{"compound": "MgZnGe2As4", "space_group": "I-4, no. 82", "method": "LAK", "ΔE_f [eV atom⁻¹]": -0.29}
{"compound": "Sn2PbSiO8", "space_group": "Imm2, no. 44", "method": "evGW0@r²SCAN", "computed min. direct gap [eV]": 2.030}
{"compound": "LiRuBi2O6", "space_group": "R3", "method": "DFT (r2SCAN)", "remark": "not the ground state", "magnetic moment per atom [Bohr magnetons per atom]": 0.30}
{"compound": "zinc-blende cadmium sulphide", "space_group": "F-43m, no. 216", "system": "+2% uniaxial strain along [001], other dimensions held", "method": "r²SCAN+D3(BJ)", "E(ε) − E(0) [meV/atom]": 1.912, "uniaxial tensile stress (negative in compression) [GPa]": 1.484}
{"compound": "Fe2InGe", "space_group": "Fm-3m, no. 225", "method": "mBEEF", "remark": "not the ground state", "density of states within about 0.2 eV of the Fermi energy [states/eV per atom]": 0.951, "average Fermi velocity [10⁵ m/s]": 2.917, "spin polarization around the Fermi energy [%]": -75.82, "largest single-site spin moment (m_max) [Bohr magnetons]": 2.389}
{"compound": "CdPd2Cu", "space_group": "Fm-3m, no. 225", "method": "MACE-MPA-0 (machine-learned potential)", "elastic stiffness coefficient c11 [GPa]": 119.8, "elastic stiffness coefficient c12 [GPa]": 121.0, "elastic stiffness coefficient c44 [GPa]": 66.77}
{"compound": "hexagonal diamond silicon", "system": "+0.5% uniaxial strain along [0001]", "method": "WC", "average volume per atom [Å3/atom]": 20.4, "experiment": "unstrained Si (Fd-3m): volume = 20.02 Å³/atom (298 K, diffraction)"}
{"compound": "BaSrAg2P2", "space_group": "P-3m1, no. 164", "system": "-3.6% biaxial strain in the (0001) plane, other dimensions held", "method": "DFT (r2SCAN)", "average nearest-neighbour interatomic distance [Å]": 2.746, "shortest Ba nearest-neighbour distance [Å]": 3.350, "maximum distance from Ba to its first-shell neighbors [Å]": 3.367}
{"compound": "AlIn3P4", "space_group": "Pm-3m", "method": "hybrid DFT (HSE06)", "remark": "without LO-TO splitting", "highest-frequency Γ mode without LO–TO splitting [cm^-1]": 294}
{"compound": "MgAgAs-type TiPtGe", "system": "+2% uniaxial strain along [001], other dimensions held", "method": "GLLB-SC", "computed electronic band gap [eV]": 1.38}
{"compound": "chalcopyrite BeGeN2", "method": "PET-OMAD-S (machine-learned potential)", "B_0 [GPa]": 196}
{"compound": "MgSc3Ru2", "space_group": "P4/mmm, no. 123", "method": "SCAN", "average volume per atom [Å3/atom]": 18.8}